Calculated properties

Within DFT-r2SCAN, the Sr2PdGa3(10-11) surface (P6/mmm) is found to have a surface energy of 0.85 J/m².

the Pd3Ge4(01-12) surface (R-3m) was studied in r2SCAN+rVV10, where its surface energy equals 1.16 J/m².

Cu2GeSeS2 (Imm2) (temperature: 300) was studied in DFT-HSE06, where its BTE-calculated κ_latt in the direction of easiest heat flow at 300 K (DFT-HSE06) equals 4.20 W/m-K, its directionally averaged lattice thermal conductivity κ_L of the isotopically pure crystal at 300 K from the HSE06 phonon BTE equals 3.54 W/m-K, its HSE06-BTE ratio of four-phonon to total scattering for heat-conducting modes at T = 300 K equals 16.6 %, its phonon mean free path at 50% cumulative lattice thermal conductivity at 300 K (BTE, HSE06) equals 98.3 nm, its phonon thermal conductivity along a at 300 K from the BTE with HSE06 force constants equals 4.20 W/m-K and its BTE-calculated LTC along the b axis at 300 K using HSE06 equals 3.38 W/m-K.

Mg2GaPN4 (Pmn21) was studied in DFT-HSE06, where its BTE-calculated κ_latt in the direction of easiest heat flow at 300 K (DFT-HSE06) equals 50.54 W/m-K.

Within DFT-r2SCAN, Zn2TeO5 (C2/c) is found to have a highest principal lattice thermal conductivity (LTC) at 300 K from an r2SCAN phonon BTE calculation of 4.12 W/m-K.

Ti3W (Fm-3m) was studied in DFT-r2SCAN, where its formation energy from the elements equals 0.06 eV/atom.

Within DFT-r2SCAN, Sc2CuGa3 (Pmm2) is found to have a cell volume per atom of 17.0 Å³ per atom.

InV2O6 (P-1) was studied in r2SCAN+U, where its cell volume per atom equals 11.4 Å³ per atom.

Mg6Se5S (C2/m) was studied in derived from AMSET without the carriers' screening of phonons (r2SCAN's bands fitted to HSE06's, with spin-orbit coupling), and from the phonons' Boltzmann equation (r2SCAN), where its figure of merit zT at 900 K and optimal hole doping, with κ_l scaled from its 300 K value equals 0.379.

When GeO2 (P42/mnm) is measured, the thermal conductivity is 52.9 W/(m K) (film, 1100 nm, along c, 300 K, time-domain thermoreflectance). Within Boltzmann equation in r2SCAN, α-cristobalite GeO2 (P41212) (temperature: 300, grain: 1) is found to have a BTE-calculated mean phonon thermal conductivity κ_ph at 300 K using the r²SCAN functional of 6.59 W/m-K, a lattice contribution to the thermal conductivity along the least conducting axis at 300 K, calculated by solving the BTE with the r²SCAN functional of 5.44 W/m-K, an anisotropy factor κ_lat(max)/κ_lat(min) at T = 300 K from the BTE with the r2SCAN meta-GGA of 1.63, an average phonon linewidth-to-frequency ratio at 300 K from the Boltzmann transport equation with r2SCAN of 1.98 %, a Wigner coherence term as a fraction of the total lattice thermal conductivity at 300 K (r2SCAN, Boltzmann transport) of 5.70 % and a r2SCAN-BTE mean phonon thermal conductivity κ_ph at 300 K with 1 nm grains of 1.09 W/m-K.

calcite-type ScBO3 (temperature: 300, mass of: B, mass: 45.0) was studied in Boltzmann equation in r2SCAN, with B's mass set to 45, where its r2SCAN Boltzmann-transport lattice thermal conductivity κ_lat at 300 K, averaged over x, y and z, with the mass of one element artificially changed equals 17.40 W/m-K, its phonon thermal conductivity κ_ph in the highest-κ direction at 300 K, from the Boltzmann equation with r2SCAN and a modified mass for one element equals 18.06 W/m-K, its minimum over directions of the lattice thermal conductivity κ_l at 300 K from r2SCAN Boltzmann transport with mass substitution on one element equals 16.08 W/m-K, its κ_lat anisotropy ratio (max/min) at 300 K from the r2SCAN phonon BTE with mass substitution on a single element equals 1.12, its direction-averaged κ_L at 300 K without isotope scattering (r2SCAN phonon BTE, modified atomic mass for one element) equals 17.83 W/m-K and its average frequency-normalised phonon broadening at 300 K from Boltzmann transport in r2SCAN with a modified mass for one element equals 1.34 %.

wurtsalt ZnZrN2 was studied in r2SCAN+rVV10, where its cell volume per atom equals 12.2 Å³ per atom.

Within Boltzmann equation in r2SCAN+rVV10, Ba2SiTe4 (P21/m) is found to have an average phonon linewidth-to-frequency ratio at 300 K from the Boltzmann transport equation with r2SCAN of 11.15 %.

Within r2SCAN+rVV10, Ca2Si3O8 (C2/m) is found to have a calculated bandgap of 5.12 eV.

Within r2SCAN+rVV10, BiSbTe3 (P21/m) is found to have a shear elastic modulus of 19 GPa and a tensile modulus of 46 GPa.

Pd5TlP (P4/mmm) was studied in DFT-r2SCAN, where its calculated bandgap equals 0.00 eV.

Within DFT-HSE06, delafossite AgAlO2 (R-3m) is found to have a minimum direct CB1–CB2 splitting near the CBM (HSE06, up to 5 eV) of 4.84 eV.

Within DFT-r2SCAN, Ga2Si (I41/amd) is found to have a net magnetization of 0.00 μB per atom.

Within DFT-r2SCAN, ScPt8P2 (C2/m) is found to have a cell volume per atom of 16.1 Å³ per atom.

Ca2Rh3P (R-3m) was studied in DFT-r2SCAN, where its cell volume per atom equals 16.7 Å³ per atom.

Within spin-polarised G₀W₀@r2SCAN, NaYMnWO6 (P21) (start: r²SCAN) is found to have an energy of the lowest unoccupied d state above the CBM (G0W0 from r2SCAN) of 0.00 eV.

Within DFT-r2SCAN, Cu2Ga2Se3S (C2) is found to have a κ_lat along the a axis at 300 K from the phonon Boltzmann equation in r2SCAN of 7.38 W/m-K, a lattice thermal conductivity along the b axis at 300 K (BTE, r2SCAN) of 6.81 W/m-K, a c-axis κ_lat at 300 K from first-principles Boltzmann transport (r²SCAN) of 6.76 W/m-K, a Λ at κ_cum/κ_L = 0.5 (r2SCAN phonon BTE, 300 K) of 177.8 nm, a direction-averaged phonon thermal conductivity of the isotopically pure crystal at 300 K from the Boltzmann transport equation with r2SCAN of 7.08 W/m-K and a four-phonon scattering rate of heat-carrying phonons normalized to their total rate at 300 K (Boltzmann equation, r2SCAN functional) of 12.0 %.

Within DFT-HSE06, Ba2LuTaO6 (Fm-3m) (remark: without LO-TO splitting) is found to have a maximum zone-center phonon frequency (no LO-TO splitting) of 836 1/cm.

chalcopyrite CuBS2 was studied in AMSET without the carriers' screening of phonons (r2SCAN's bands fitted to HSE06's, with spin-orbit coupling), where its AMSET electron drift mobility at T = 600 K equals 153 cm2/V·s, its AMSET power factor at 600 K and optimal electron doping equals 26.9 μW/(cm K²), its Seebeck coefficient calculated with AMSET at 600 K and an electron concentration of 10¹⁹ cm⁻³ equals -289 μV/K, its zT_max (n-type, 600 K, assumed κ_lat) equals 0.57, its electron mobility μ_e at 600 K along the second-highest-mobility axis (AMSET) equals 175 cm2/V·s and its intrinsic electron–polar-phonon scattering rate at 600 K equals 24.2 per ps.